Simulation summary

CsVTeSe2 in P-1 by DFT (r2SCAN) -> mean atomic volume 33.8 Å3/atom
Li2Ba2PAs in P-6m2 by PET-OMat-S+D3(BJ) (machine-learned potential) -> mean atomic volume 25.6 Å3/atom
YGaTe<sub>3</sub> in Cmc2<sub>1</sub>, orthorhombic by r²SCAN+rVV10 -> mean atomic volume 34.0 Å3/atom
yuanjiangite (AuSn) by PET-MAD-S 1.6 (machine-learned potential) -> mean atomic volume 23.0 Å3/atom [experiment: volume = 22.35 Å³/atom (diffraction)]
Al3BN2P2 in P3m1 by MACE-MPA-0 (machine-learned potential) -> mean atomic volume 13.3 Å3/atom
BaCa<sub>2</sub>O<sub>3</sub> in Immm, orthorhombic by DFT-PBEsol -> mean atomic volume 16.6 Å3/atom
Ba<sub>2</sub>HfSe<sub>4</sub> in I4/mmm, tetragonal, under biaxial strain of +0.5% in the (001) plane by mBEEF -> mean atomic volume 31.5 Å3/atom
WTe3Se8 in R-3m, at 2 GPa by rVV10 -> mean atomic volume 26.7 Å3/atom